Computed values

Compound & Symmetry & expt. & Theory & Remark & Result \\
\hline
orthorhombic EuMnO₃ (europium manganite) & Pnma, no. 62 & - & PBE+U & - & net magnetic moment μ 2.00 μ_B/atom \\
tetragonal HoVO₄ (holmium orthovanadate) & I4₁/amd, no. 141 & a = 7.121, c = 6.293 Å (diffraction) & LDA & - & lattice parameter along the a axis 7.002 Å; c 6.153 Å \\
hcp cadmium & P6₃/mmc, no. 194 & volume 21.59 Å³/atom (diffraction) & PBE0 & - & average volume per atom 21.9 A^3/atom \\
rock-salt AgBr & Fm-3m & formation enthalpy -100.4 kJ/mol (bromargyrite, 298 K) & HSE06+D3 & - & formation energy per atom -0.43 eV per atom \\
A15 Ti3Ir & Pm-3n & - & r²SCAN & - & formation energy per atom -0.61 eV per atom \\
ε-iron monosilicide & - & Debye temperature 690 K (from elastic constants, ultrasonic elastic constants) & optB86b-vdW & - & longitudinal sound speed 8.05 km/s; shear sound velocity 4.75 km/s; Debye temperature (ΘD) 706 K \\
CdCl2-type nickel(II) chloride & R-3m, no. 166 & formation enthalpy -305.33 kJ/mol (298.15 K) & r2SCAN0 & - & formation energy per atom -1.56 eV per atom \\
rock-salt potassium bromide & - & refractive index 1.53 (infrared window) & HSEsol & of the electrons alone, at long wavelengths & optical index n 1.57; n_max − n_min 0.000 \\
B19 TiPd & Pmma & - & LAK & - & formation energy per atom -0.41 eV per atom \\
sphene (calcium titanium silicate) & C2/c, no. 15 & bulk modulus 131.4 GPa (titanite A2/a, isothermal, high-pressure A2/a phase, fit to data above 3.6 GPa, K' fixed at 4, high-pressure X-ray diffraction) & rVV10, Reuss's bound, as under hydrostatic pressure & - & compression modulus 123 GPa \\
orthorhombic In₄Se₃ (tetraindium triselenide) & Pnnm, no. 58 & a = 12.308 Å (single crystal, single-crystal X-ray diffraction, on the paper's own axes) & r2SCAN+rVV10 & - & lattice parameter along the a axis 12.369 Å; lattice parameter b 15.302 Å; c 4.099 Å \\
rutile titanium dioxide & - & volume 10.41 Å³/atom (diffraction) & vdW-DF-cx & - & average volume per atom 10.4 A^3/atom \\
orthorhombic MoBr₃ (molybdenum tribromide) & Pmmn, no. 59 & - & GGA-PBEsol & in its own antiferromagnetic order & net magnetic moment μ 0.00 μ_B/atom \\
Yb₂CdS₄ thiospinel & - & - & rev-vdW-DF2 & - & spin moment at the Yb site 0.45 Bohr magnetons \\
cubic YbB₆ (ytterbium hexaboride) & Pm-3m, no. 221 & - & B3LYP & - & formation energy per atom -0.47 eV per atom \\
tetragonal La₃Si₂ (lanthanum silicide) & P4/mbm, no. 127 & - & vdW-DF3-opt2 & - & average volume per atom 27.2 A^3/atom \\